[LDA] cubic Mg3BaTe4 (No. 221): volume = 30.5 Å³/atom
[GGA-PBEsol] orthorhombic ZnAgCd2Sr (No. 42): volume = 23.2 Å³/atom
[LDA] layered lithium niobite, +0.8% biaxial strain parallel to (11-20): calculated smallest direct gap = 1.566 eV
[HSE12s] monoclinic C2CdN2S2 (No. 14): calculated smallest direct gap = 4.268 eV
[GGA-PBEsol] cubic SrNaAs (No. 216): Poisson's ratio (Hill average) = 0.264, longitudinal speed of sound in a polycrystal = 4.024 km/s, transverse speed of sound in a polycrystal = 2.279 km/s, elastic Debye temperature = 242.0 K
[HSE] Mo (Im-3m), +1.6% biaxial strain in the (111) plane, other dimensions held: calculated band gap = 0.00 eV; vs lab value: unstrained Mo (Im-3m): band gap 0 eV (a metal, no gap)
[PET-OMAD-S (machine-learned potential)] NaLuO2 (P63/mmc), -1% uniaxial strain along [1-100]: volume = 12.8 Å³/atom
[r²SCAN] orthorhombic ordered CaSe0.25Te0.75 (No. 65) (remark: doubtful): mean electron mass = 0.37 m_e
[HSE] rhombohedral Pb3BeS2Te2 (No. 160): calculated smallest direct gap = 1.256 eV
[LDA (VWN)] orthorhombic Li3Pt (No. 47): density of states within about 0.2 eV of the Fermi level = 0.326 states/eV per atom, mean Fermi velocity = 6.508 10⁵ m/s
[revTPSS] RbBrF2 (P63/mmc), -2% biaxial strain in the (0001) plane: volume = 27.6 Å³/atom
[HISS] tetragonal SnPt2TiCa (No. 119): lowest optical phonon at the zone centre (negative if imaginary) = 75.58 cm⁻¹
[r2SCAN+rVV10] SnSH2 (Cm), on the lattice of GeSH2 (remark: doubtful: it relaxed to a cell whose proportions differ from the given one's by over 8%; without LO-TO splitting): top optical phonon = 4359 cm-1
[HSE] Mn2HgSeTe2 (Cm) (remark: not the ground state; without LO-TO splitting): top optical phonon = 206 cm-1
[HSE] VCo3Al2 (P4/mmm), +1.2% uniaxial strain along [001] (remark: doubtful: the run may have ended in a false, metastable or unconverged electronic or spin state; without LO-TO splitting): top optical phonon = 332 cm-1
[LDA] hexagonal Zn2La (No. 191): calculated band gap = 0.00 eV
[LDA] CsKScBiTe4 (P2/m): volume = 34.1 Å³/atom
[GGA-PBEsol] orthorhombic Pt3KCsSe4 (No. 42) (remark: doubtful): mean electronic relative permittivity = 7.285, long-wavelength refractive index (mean over directions) = 2.699
[WC] tetragonal NiFeZr4 (No. 97): density of states within about 0.4 eV of the Fermi level = 1.153 states/eV per atom
[LDA] trigonal PtTiSSe3 (No. 156): energy of formation = -0.82 eV/atom
[GGA-PBEsol] Zn3InGaS6 (R3m) (remark: without LO-TO splitting): top optical phonon = 385 cm-1
[MACE-MPA-0 (machine-learned potential)] orthorhombic Zr2CaSeO8 (No. 65): shear modulus (Hill average) = 71.14 GPa, Young's modulus (Hill average) = 185.7 GPa, Poisson's ratio (Hill average) = 0.305, longitudinal speed of sound in a polycrystal = 7.351 km/s, transverse speed of sound in a polycrystal = 3.893 km/s, elastic Debye temperature = 555.8 K
[r2SCAN+SOC] rhombohedral InCu5 (No. 155): density of states within about 0.2 eV of the Fermi level = 0.283 states/eV per atom
[PBEsol+DMFT] A15 InNb3, at 12 gigapascals: largest lasting moment of a d shell in the paramagnet = 0.173 μB, largest instantaneous moment of a d shell = 1.743 μB, mass enhancement of the quasiparticles = 1.137